crystal	symmetry	case	method	result	experiment
Br<sub>5</sub>Ca<sub>4</sub>Sb	C2/m	uniaxial [010] strain of +1.5%	HISS	computed minimum direct energy gap 2.571 eV	-
Co<sub>2</sub>Ga<sub>2</sub>Se<sub>5</sub>	P-3m1	-	optB88-vdW	net magnetization 0.2 μB/atom	-
Zr4Se3S	C2	-	GGA-PBEsol	atomic volume 19 A^3/atom	-
BiCu	Pmma	-1% biaxial strain parallel to (001)	rev-vdW-DF2	computed band gap E<sub>g</sub> 0.0 eV	unstrained BiCu (phase not stated): band gap 0 eV (a metal, no gap)
Ag2ZnSiO4	Pc	+0.5% biaxial strain in the (010) plane	GGA-PBEsol	atomic volume 13 A^3/atom	unstrained Ag2ZnSiO4 (Pc): volume 12.98 Å³/atom (diffraction)
AgAu	P2<sub>1</sub>/m	-	r²SCAN	DOS within ~0.2 eV of E<sub>F</sub> 0.242 states/eV per atom	-
ScTi3Bi2P2	P3m1	P3m1 order with 26% unlike pairs	GGA-PBEsol	atomic volume 19 A^3/atom	-
Ba<sub>3</sub>O<sub>6</sub>Sr<sub>2</sub>Zn	C2	-	MACE-MPA-0+D3(BJ) (machine-learned potential)	lowest optical phonon frequency at Γ (imaginary shown as negative) 52.50 cm^-1	-